First-principles data

MS0 run on TiNbSb in I4mm finished: V/N = 18.4 Å³ per atom
PBE0 run on AgCu2PS4 in I-42m finished: calculated E_gap = 3.35 eV
DFT-r2SCAN run on ZnInPO in Pmc21, -0.75% uniaxial strain along [100] finished: largest P–ligand distance in the first coordination shell = 2.519 Å, mean ε_trans = 0.327 %
PET-OMAD-S (machine-learned potential) run on Mg6Pd8PbAs in P2/m finished: lowest ω_opt(Γ) (< 0 if imaginary) = 53.08 cm^-1
DFT-r2SCAN run on Sc2In2AlN5 in R3m, ordering with R3m symmetry, 25% of pairs unlike finished: V/N = 11.3 Å³ per atom
DFT-r2SCAN run on K2BrI in P4/mmm finished: V/N = 40.7 Å³ per atom
PET-MAD-S 1.6 (machine-learned potential) run on MoPt4 in I4/m finished: single-crystal elastic constant C44 = 133.4 GPa, ν_VRH = 0.307, longitudinal acoustic velocity (polycrystalline average) = 4.520 km s⁻¹, transverse sound velocity vt of the polycrystalline aggregate = 2.384 km s⁻¹, elastic Debye temperature θD = 320.2 K
EAM (force field) run on MgFePd6 in Cmmm finished: K0 = 160 GPa
DFT-HSE06 run on Ca3MnN3 in Cmcm (remark: not the ground state) finished: net magnetic moment μ = 0.29 μB per atom
DFT-HSE06 run on In3GaAl6As6Sb4 in C2, +2% strain applied along the [100] axis finished: calculated smallest direct gap = 1.313 eV, energy difference ΔE with respect to the unstrained lattice = 2.252 meV/atom, stress along the uniaxial loading direction (positive for tension) = 1.326 GPa
SevenNet-0 (machine-learned potential) run on Cu2Cr3VS8 in R-3m (remark: without LO-TO splitting) finished: top zone-centre optical mode = 385 cm^-1
DFT-HSE06 run on Cs2RhBr5 in P4/mmm, cell parameters taken from Cs2RhCl5 (remark: doubtful) finished: calculated E_gap = 0.83 eV
DFT-r2SCAN run on AgSeO3 in P2_1/m, cell parameters taken from AgTeO3 finished: calculated smallest direct gap = 1.006 eV
PBEsol+DMFT run on NdRh6Ge4 in P-6m2, under an applied pressure of 16 GPa (remark: 4f levels left out) finished: calculated E_gap = 0.00 eV
SevenNet-l3i5 (machine-learned potential) run on hafnium in Pm-3n finished: V/N = 21.9 Å³ per atom [experiment: Hf (P63/mmc): volume = 22.35 Å³/atom (diffraction)]
DFT-HSE06 run on Sn2SeTe, sheet finished: calculated E_gap = 0.88 eV
BEEF-vdW run on PtAu3Pd3Al in C2/c (remark: doubtful: it includes the strain energy of another functional's geometry) finished: heat of formation = -0.24 eV per atom
PET-OMat-S (machine-learned potential) run on Fe2PtAl3 in P4/mmm finished: heat of formation = -0.57 eV per atom
DFT-PBEsol run on GaAlPAs in P3m1, (0001) biaxial strain, ε = -1.5% finished: V/N = 21.0 Å³ per atom
r2SCAN+rVV10 run on Ti5Mo4Ni in P4/mmm finished: V/N = 15.1 Å³ per atom
vdW-DF2 run on SrCuMnGe2 in C2 (remark: not the ground state) finished: mean density of states in a window of roughly ±0.4 eV centred on EF = 0.583 states/eV per atom, spin polarisation of the electronic states near the Fermi level = -7.07 %, maximum site-projected spin moment = 2.562 μB
DFT-r2SCAN run on CrPt7 in I4/mmm, uniaxial ε_[001] = +3%, ε⊥ = 0 (remark: doubtful) finished: energy difference ΔE with respect to the unstrained lattice = 13.79 meV/atom
rev-vdW-DF2 run on Sc4Se3Te3 in R-3m finished: V/N = 26.6 Å³ per atom
DFT (LDA) run on Mo2S2SeTe, sheet, +2.4% biaxial strain in its plane finished: energy difference ΔE with respect to the unstrained lattice = 14.59 meV/atom, mean normal membrane stress (tension positive) = 3.287 N/m
DFT-PBEsol run on Ir7NiGe4 in C2/m finished: Ir-site bond distance averaged over the first neighbor shell = 2.789 Å
DFT-PBEsol run on Cd3HgS3Se in Amm2 finished: lowest ω_opt(Γ) (< 0 if imaginary) = 28.37 cm^-1
DFT-PBEsol run on Np2Rh2Sn in P4/mbm finished: mean density of states in a window of roughly ±0.2 eV centred on EF = 2.686 states/eV per atom, spin polarisation of the electronic states near the Fermi level = 78.13 %, maximum site-projected spin moment = 3.314 μB
PET-OMat-S (machine-learned potential) run on SrPt2Zn3 in P6/mmm finished: single-crystal elastic constant C44 = 41.34 GPa, ν_VRH = 0.313, longitudinal acoustic velocity (polycrystalline average) = 3.685 km s⁻¹, transverse sound velocity vt of the polycrystalline aggregate = 1.923 km s⁻¹, elastic Debye temperature θD = 240.3 K
DFT-PBEsol run on RhCo5Ni4 in P3m1, (0001) biaxial strain, ε = -1.5% finished: calculated E_gap = 0.00 eV
DFT-r2SCAN run on Hf4Si2CO in P-3m1 finished: mean density of states in a window of roughly ±0.2 eV centred on EF = 0.297 states/eV per atom, G_Hill = 81.86 GPa, isotropic Young's modulus in the Voigt–Reuss–Hill (VRH) scheme = 211.9 GPa, single-crystal elastic constant C11 = 252.8 GPa, single-crystal elastic constant C12 = 98.76 GPa, single-crystal elastic constant C13 = 148.9 GPa
DFT-r2SCAN run on L10 TiRh, (001) biaxial strain, ε = -1% finished: mean density of states in a window of roughly ±0.2 eV centred on EF = 1.123 states/eV per atom, average Fermi velocity = 3.807 10⁵ m/s, energy difference ΔE with respect to the unstrained lattice = 1.964 meV/atom, mean in-plane stress (negative in compression) = -2.347 GPa
DFT-r2SCAN run on Ti2Nb2C3 in R-3m finished: heat of formation = -0.83 eV per atom